First-principles data

Al3SbAs2 in P3m1 was studied in DFT (PBEsol), where its elastic tensor component C13 equals 34.37 GPa, its elastic tensor component C33 equals 127.2 GPa and its elastic tensor component C44 equals 30.43 GPa. Within rev-vdW-DF2, B6N5P in Cm (+1.6% biaxial strain in the (001) plane) is found to have a longest center-to-vertex distance in the B coordination polyhedron of 1.503 angstrom and an out-of-plane strain normal to (001) of -3.791 %. Within DFT-LDA, BaTaO3 in Pm-3m is found to have a V/N of 13.2 Å³/atom. Within DFT (PBE), BaSr₂Sn₃O₉ in P-3m1 is found to have a ΔEf of -2.15 eV/atom. CdHg2Zn2Te5 in Imm2 (+1.5% uniaxial strain along [100]) was studied in PET-OMAD-S+D3(BJ) (machine-learned potential), where its strain energy per atom equals 0.880 meV atom⁻¹ and its stress along the uniaxial loading direction (positive for tension) equals 0.621 GPa. Within r2SCAN+rVV10, Ti₄Al₂CN in P-3m1 (-0.5% biaxial strain in the (0001) plane) is found to have a density of electronic states g(E) within roughly 0.2 eV on either side of the Fermi level of 0.425 states/eV per atom. CoAuRuAl in Pmmm (at 9 GPa) was studied in DFT (PBEsol), where its density of electronic states g(E) within roughly 0.2 eV on either side of the Fermi level equals 1.090 states/eV per atom, its average Fermi velocity equals 2.303 10⁵ m/s, its spin polarisation of the electronic states near the Fermi level equals -49.55 % and its maximum local spin moment equals 1.497 μB. Within vdW-DF-cx, Nb2WMoO8 in Cmm2 (remark: doubtful: it includes the strain energy of another functional's geometry) is found to have a ΔEf of -2.38 eV/atom. As measured, RhGe (P213) has a band gap of 0 eV (a metal, no gap). RhGe (rhodium germanide) in Pm-3m was studied in SCAN, where its calculated bandgap energy equals 0.00 eV. In the lab, In2Ga3N5 (alloy, P63mc) shows a band gap of 2.05 eV (film, optical transmission). Within AM05, In₂Ga₃N₅ in R3m is found to have a calculated lowest direct band-gap energy E_dir of 0.245 eV. Within MACE-MPA-0 (machine-learned potential), KVO2 in P4/mmm is found to have a min. optical phonon freq. at Γ (imag. as negative) of -455.4 1/cm. Within DFT (PBEsol), Cd₂SSe in R-3m is found to have a V/N of 21.1 Å³/atom. Hg2PI in R3m (+2.4% uniaxial strain along [11-20]) was studied in PBE+D3(BJ), where its V/N equals 32.0 Å³/atom. Within DFT (PBEsol), TaSiC2 in P63mc (+3.6% shear strain between [1-100] and [11-20]) is found to have a density of electronic states g(E) within roughly 0.2 eV on either side of the Fermi level of 0.360 states/eV per atom, a strain energy per atom of 6.542 meV atom⁻¹ and a shear stress of 4.774 GPa. Within rev-vdW-DF2, Si₂Ge₂SSe₇ in Cm (remark: doubtful) is found to have a density of electronic states g(E) within roughly 0.4 eV on either side of the Fermi level of 0.226 states/eV per atom. Measurements on unstrained ZrN (Fm-3m) find a C11 of 471 GPa (295 K, neutron scattering) and a C12 of 88 GPa (295 K, neutron scattering). Measurements on unstrained ZrN (NaCl type, Fm-3m) find a shear modulus of 159 GPa. Measurements on unstrained ZrN (fcc, Fm-3m) find a Young's modulus of 510 GPa. Within r2SCAN meta-GGA, ZrN (zirconium nitride) in Fm-3m (on the lattice of InN) is found to have a density of electronic states g(E) within roughly 0.2 eV on either side of the Fermi level of 0.342 states/eV per atom, an average Fermi velocity of 10.05 10⁵ m/s, a shear modulus (VRH average) of 141.9 GPa, a modulus of elasticity (Hill average) of 349.6 GPa, an elastic tensor component C11 of 451.6 GPa and an elastic tensor component C12 of 99.67 GPa.